Computed values

As2SiO5 [Cmc2_1] by r2SCAN meta-GGA (remark: without LO-TO splitting) => ω_max(Γ) 1128 cm⁻¹
ZrAgIn [F-43m] by DFT (PBEsol) (remark: without LO-TO splitting) => ω_max(Γ) 190 cm⁻¹
AuPbAs [P3m1], at the lattice parameters of AuSnAs by r2SCAN meta-GGA (remark: without LO-TO splitting) => ω_max(Γ) 166 cm⁻¹
PbCdSn2Se4 [P2/m], +1.6% biaxial strain in (001), no Poisson relaxation by BEEF-vdW (remark: without LO-TO splitting) => ω_max(Γ) 140 cm⁻¹
CdMgSTe [Pmm2], -0.75% biaxial strain in the (100) plane by r2SCAN meta-GGA (remark: without LO-TO splitting) => ω_max(Γ) 324 cm⁻¹
Hf2ZrS3Se3 [P3m1], at 2 GPa by HSE06+D3 (remark: without LO-TO splitting) => ω_max(Γ) 345 cm⁻¹
SnGe2C [R3m] by HSE06 hybrid DFT (remark: without LO-TO splitting) => ω_max(Γ) 619 cm⁻¹
Li3BrICl [Cc], (100)-plane biaxial strain: +0.75% by DFT (PBEsol) (remark: without LO-TO splitting) => ω_max(Γ) 366 cm⁻¹
TiNbCN [P-3m1] by DFT (PBEsol) (remark: without LO-TO splitting) => ω_max(Γ) 695 cm⁻¹
TaNi6Cu [P-6m2] by PET-OMat-S (machine-learned potential) (remark: without LO-TO splitting) => ω_max(Γ) 278 cm⁻¹
CaScLi2Ga2 [P-3m1], (0001)-plane biaxial strain: +3% by DFT (PBEsol) (remark: without LO-TO splitting) => ω_max(Γ) 369 cm⁻¹
Mo5Ir [Cmmm] by DFT (PBEsol) (remark: without LO-TO splitting) => ω_max(Γ) 243 cm⁻¹
Hf3Mo [Immm] by r2SCAN meta-GGA (remark: without LO-TO splitting) => ω_max(Γ) 200 cm⁻¹
InAl5As3Bi3 [P3m1], at the lattice parameters of InAl5As3Sb3 by r2SCAN meta-GGA (remark: without LO-TO splitting) => ω_max(Γ) 383 cm⁻¹
Li2O [P4_2/mnm], (110)-plane biaxial strain: -3.6% by r2SCAN meta-GGA (remark: without LO-TO splitting) => ω_max(Γ) 778 cm⁻¹; vs expt.: unstrained Li2O (antifluorite, Fm-3m): highest zone-centre phonon 520 cm⁻¹ (powder, Raman spectroscopy)
Al2BP2As [P3m1] by DFT-LDA (remark: without LO-TO splitting) => ω_max(Γ) 702 cm⁻¹
Ba2Sb2O7 [Imma] by SevenNet-l3i5 (machine-learned potential) (remark: without LO-TO splitting) => ω_max(Γ) 696 cm⁻¹
In6PSb5 [C222] by r2SCAN meta-GGA (remark: without LO-TO splitting) => ω_max(Γ) 285 cm⁻¹
SnPb2SiO8 [Immm] by DFT (PBEsol) (remark: without LO-TO splitting) => ω_max(Γ) 731 cm⁻¹
B3P2N [P3m1] by DFT (PBEsol) (remark: without LO-TO splitting) => ω_max(Γ) 1098 cm⁻¹
Cu2SnSiO6 [Pmm2], +0.75% [100]/[010] shear strain by HSE06 hybrid DFT (remark: not the ground state; without LO-TO splitting) => ω_max(Γ) 1006 cm⁻¹
Sn2PtS3Se3 [P3m1], uniaxially strained by +1.2% along [0001] by PET-OMat-S+D3(BJ) (machine-learned potential) (remark: without LO-TO splitting) => ω_max(Γ) 321 cm⁻¹
Ba2CaSe3 [P-3m1] by r2SCAN meta-GGA (remark: without LO-TO splitting) => ω_max(Γ) 214 cm⁻¹
PdTeSe [P2_1/c], +1.6% [010] uniaxial strain, lateral dimensions fixed by r2SCAN+rVV10 (remark: without LO-TO splitting) => ω_max(Γ) 226 cm⁻¹